Computed values

Formula; Space group; Functional; V/N [A^3/atom]; lab value
BaCm(CO3)2F; R-3m; r²SCAN; 13; -
Rb₃KMg₂F₉; P-3m1, no. 164; r²SCAN; 16; -
CoPO₄ (cobalt(III) phosphate); C222₁, no. 20; r2SCAN+U; 14; -
AcMnCuH₆; P-6m2, no. 187; r²SCAN; 10; -
SrGeN₂; I-42d, no. 122; r²SCAN; 14; -
BaPtGaSn2; I4mm; r²SCAN; 25; -
Sr₂SnSbS₅; Cmc2₁, no. 36; r2SCAN+rVV10; 25; -
YRuBN; P4/nmm, no. 129; r²SCAN; 13; -
CrGe₂; Pnma, no. 62; r²SCAN; 16; -
Fr₂AgI₅; Fmmm, no. 69; r2SCAN+rVV10; 47; -
CaScGa; P4/nmm, no. 129; r²SCAN; 26; -
double perovskite Cs₂NaDyCl₆; -; r2SCAN+rVV10; 30; -
ScNi₉Ge₂; P4/mmm, no. 123; r²SCAN; 11; -
Sc₄SeS₄; C2/m, no. 12; r²SCAN; 20; -
Sr₂BiBr; R-3m, no. 166; r2SCAN+rVV10; 37; -
SrZn2InAl; I4mm; r²SCAN; 23; -
Cs₂NaEuCl₆ double perovskite; -; r2SCAN+rVV10; 31; -
Ti₉NbZn₂; P4/mmm, no. 123; r²SCAN; 17; -
Sc2HfIr9; P4/mmm; r²SCAN; 15; -
PtAsO4; I41md; r²SCAN; 11; -
CrMn₆Co₅; Cmmm, no. 65; r²SCAN; 12; -
Sr₃Sb₄; Fdd2, no. 43; r2SCAN+rVV10; 35; -
Sr₂Au₆ZnSi; R-3m, no. 166; r²SCAN; 23; -
Sr₆As₃N; P2₁/c, no. 14; r2SCAN+rVV10; 30; -
Rb₂AgSbCl₆; P2₁/c, no. 14; r2SCAN+rVV10; 29; -
LaNiGa; C2/m, no. 12; r²SCAN; 21; LaNiGa (P21/c): volume 20.64 Å³/atom (diffraction)
C₁₀H₉F₂N₃O; P-1, no. 2; r2SCAN+rVV10; 9; -
Sc2InIrO8; Cmmm; r²SCAN; 12; -
Na2WS4; I-42m; r2SCAN+rVV10; 25; -
C24H38Si2; P-1; r2SCAN+rVV10; 8; -
Sc₂FeAl₄Si₂; I4/mmm, no. 139; r²SCAN; 17; -
Li₂LaPuF₈; I-4, no. 82; r²SCAN; 13; -